{"compound": "AgHg2InSe4", "space_group": "Cm", "method": "PET-OMat-S (machine-learned potential)", "volume [A^3/atom]": 30}
{"compound": "ScTiMn4", "space_group": "F-43m", "method": "WC", "N(E) within ~0.2 eV of EF [states/eV per atom]": 1.240, "near-EF spin polarization [%]": 34.07, "maximum local spin moment [μ_B]": 0.439}
{"compound": "PbSe2 (lead diselenide)", "space_group": "I4/mcm", "method": "N12", "volume [A^3/atom]": 27}
{"compound": "LaAu2ZnGe", "space_group": "I-4m2", "method": "PET-OMat-S (machine-learned potential)", "incompressibility [GPa]": 88}
{"compound": "Cs2SiGeH6", "space_group": "Pm", "method": "DFT-PBEsol", "remark": "without LO-TO splitting", "highest optical phonon frequency at Γ [cm⁻¹]": 1873}
{"compound": "TaAl", "space_group": "P-6m2", "method": "DFT-PBEsol", "elastic Debye temperature θD [K]": 395.5}
{"compound": "K2LiInF6", "space_group": "Fm-3m", "method": "DFT-HSE06", "calculated direct band gap [eV]": 7.827}
{"compound": "ZrNi4Ag", "space_group": "F-43m", "system": "-1.2% biaxial strain in the (001) plane", "method": "DFT-r2SCAN", "product of resistivity and electron mean free path along the c direction [10⁻¹⁶ Ω m²]": 12.75, "energy difference ΔE with respect to the unstrained lattice [meV per atom]": 3.672, "average of the two in-plane principal stresses (tension taken as positive) [GPa]": -3.867}
{"compound": "ilmenite-type magnesium metastannate", "method": "DFT (LDA)", "volume [A^3/atom]": 11}
{"compound": "Ni3Sn", "space_group": "P63/mmc", "method": "DFT-PBEsol", "room-temperature resistivity [μΩ cm]": 11, "observed": "resistivity 6.5 μΩ cm (single crystal, 300 K, resistivity with current along c)"}
{"compound": "Y10PN", "space_group": "P2/m", "system": "+3% biaxial strain in the (001) plane, other dimensions held", "method": "DFT-PBEsol", "lowest zone-center optical phonon frequency (negative if imaginary) [cm⁻¹]": 33.28}
{"compound": "SrLaZr2O6", "space_group": "I-42m", "system": "on the lattice of SrLaTi2O6", "method": "DFT-r2SCAN", "N(E) within ~0.2 eV of EF [states/eV per atom]": 0.290}